First-principles data

Q: What does DFT (LDA) give for Pb2SnSiP4 (I-4, tetragonal) (remark: doubtful: the gap is so narrow that the bands may be crossed or inverted)?
A: The calculated direct band gap is 0.412 eV.

Q: What does GW (G0W0@PBE) give for WSTe (P63mc, hexagonal)?
A: The calculated direct band gap is 1.960 eV.

Task: estimate the GW (G0W0@PBE) result for RbCl3 (R-3m, rhombohedral) (fixed KCl3 cell).
Answer: calculated direct band gap 6.158 eV

Q: What does DFT-PBEsol give for Sc2O3 (scandia) (Pbca, orthorhombic) (ε_biax = +2.4% in the (100) plane)?
A: The calculated direct band gap is 3.925 eV.
Measurements on unstrained Sc2O3 (Ia-3) find a band gap of 6.3 eV.

Q: What does DFT (LDA) give for Cd4MgHgBe2Te8 (Imm2, orthorhombic) (under +1.2% shear between [001] and [010])?
A: The calculated direct band gap is 0.703 eV.

Task: estimate the mBJ result for CuAl3As2S2 (P-4m2, tetragonal) (fixed CuAl3As2Se2 cell).
Answer: calculated direct band gap 1.347 eV

Q: What does AK13 give for Cu2HgSiS4 (I-42m, tetragonal)?
A: The calculated direct band gap is 0.972 eV.

Q: What does MS2 give for Ba2BiTaO6 (Pmm2)?
A: The calculated direct band gap is 2.390 eV.
Experimentally, Ba2BiTaO6 (R-3) has a band gap of 3.2 eV (film, 40 nm, optical absorption).